Computed values

At the PBE0@PBE level, an ultrathin sheet of BiSbTe₃ (-0.5% biaxial strain in its plane) (remark: doubtful: the step to a band edge, which was taken from another method's bands, may not hold here) shows a calculated energy band gap of 1.75 eV. According to GFN1-xTB (tight binding), an ultrathin sheet of WS₂ (tungsten disulphide) (+3% biaxial strain in its plane) has a calculated energy band gap of 1.44 eV. At the HSE06@PBE level, Al₂B₄N₅As (Amm2) shows a calculated energy band gap of 1.41 eV. According to HSE06@PBE, Ba2GeTe3 (P-3m1) has a calculated energy band gap of 1.05 eV. At the DFT (PBE) level, ordered W₀.₅Mo₀.₅C (Pmm2) (+0.8% uniaxial strain along [010]) shows a calculated energy band gap of 0.00 eV. Measurements on unstrained W0.5Mo0.5C (hexagonal, P-6m2) find a band gap of 0 eV (a metal, no gap). At the PBE+D3(BJ) level, Sb₄O₃S₃ (C2) shows a calculated energy band gap of 1.49 eV. According to hybrid DFT (HSE06), YPO₄ (yttrium orthophosphate) (I4₁/amd) (on the lattice of ScPO4) has a calculated energy band gap of 8.54 eV. Measurements on unstrained YPO4 (I41/amd) find an optical gap of 8.55 eV (powder, 7 K, exciton peak in VUV luminescence excitation spectrum). At the GW (G0W0@PBE) level, ordered In₀.₅Al₀.₅P (P3m1) (on the lattice of GaAlP2) shows a calculated energy band gap of 2.04 eV. Experiment gives In0.5Al0.5P (zincblende random alloy, F-43m) a smallest direct gap of 2.6 eV (film, low-temperature optical absorption). At the BLYP level, La₂YLuO₆ (P3m1) (P3m1 order with 40% unlike pairs) shows a calculated energy band gap of 4.09 eV. According to TPSS, HFeO₂ (Pnma) has a calculated energy band gap of 0.00 eV. At the DFT (PBE) level, ZnIn₂S₄ (ZIS) (Fd3̄m) (-0.8% uniaxial strain along [111]) shows a calculated energy band gap of 1.62 eV. Experimentally, unstrained ZnIn2S4 (spinel, Fd-3m) has a band gap of 2.4 eV (80 K, photoluminescence and resonant Raman). According to HSE06@PBE, SrAl₂ZrO₆ (R32) (at 8 GPa) has a calculated energy band gap of 5.58 eV. At the r2SCAN+D3(BJ) level, ordered Hg₀.₇₅Zn₀.₂₅Se₀.₅Te₀.₂₅S₀.₂₅ (Pm) (-2% biaxial strain in the (001) plane) shows a calculated energy band gap of 0.00 eV. According to HSE06@PBE, ordered BeI₁.₂₅Br₀.₇₅ (P1) has a calculated energy band gap of 5.32 eV. According to SCAN, CrRuAs₂ (Pmc2₁) (on the lattice of CrFeAs2) has a calculated energy band gap of 0.00 eV. At the r2SCAN+rVV10 level, an ultrathin sheet of VFeCl₆ shows a calculated energy band gap of 0.00 eV.